crystal	space group	method	remark	formation energy per atom [eV per atom]	experimental value
Pb3C2Ge	I-4m2	PET-MAD-S 1.6 (machine-learned potential)	-	1.12	-
HgF	I4/mmm	LDA	-	-1.28	formation enthalpy -485 kJ/mol for Hg2F2 (298 K)
Pt2CoIrSi8	R3m	PBEsol	-	-0.55	-
YAl2N3	P21/m	r²SCAN	-	-1.40	-
ordered Sc0.25Al0.75N	Cm	SevenNet-l3i5 (machine-learned potential)	-	-1.45	-
PbSnHfZrO6	F-43m	vdW-DF2	doubtful: it includes the strain energy of another functional's geometry	-2.74	-
PbGeTe2	R3m	MACE-MPA-0 (machine-learned potential)	-	-0.24	-
SrSi2	P6/mmm	PBE+D3(BJ)	-	-0.37	SrSi2 (I41/amd): formation enthalpy -120.9 kJ/mol (298 K, Knudsen effusion mass spectrometry and weight loss)
In3AlAs4	Pmmm	PBEsol	-	0.05	-
BaSO4	Cmcm	r²SCAN	-	-2.46	BaSO4 (barite, Pnma): formation enthalpy -1465 kJ/mol (298 K)
AgAlTe2	R3m	MACE-MPA-0 (machine-learned potential)	-	-0.27	-
TaMoN2	Pmm2	PBEsol	doubtful: it includes the strain energy of another functional's geometry	-0.95	-
CaPbTi2O6	P4/mmm	r²SCAN	doubtful: it includes the strain energy of another functional's geometry	-2.93	-
ordered Hf0.5Zr0.5O2	P-4m2	PBE	-	-3.44	-
Sn2TeSe	Pmc21	vdW-DF-cx	doubtful: it includes the strain energy of another functional's geometry	-0.37	-
GeO2	C2/c	r²SCAN	doubtful: it includes the strain energy of another functional's geometry	-1.75	GeO2 (phase not stated): formation enthalpy -1.86 eV/atom (298 K)